Mg(OH)F (Pnma): theory against experiment

Volume: calculated: GGA-PBE 9.45 Å³/atom; r2SCAN meta-GGA 8.98 Å³/atom; the RPA on the volume (on r²SCAN's orbitals) 9.01 Å³/atom; AFQMC on the volume (with the RPA's size correction) 9.03 Å³/atom; r²SCAN+rVV10 8.85 Å³/atom; HSE06 hybrid DFT 9.12 Å³/atom | measured: 9.10 Å³/atom (diffraction)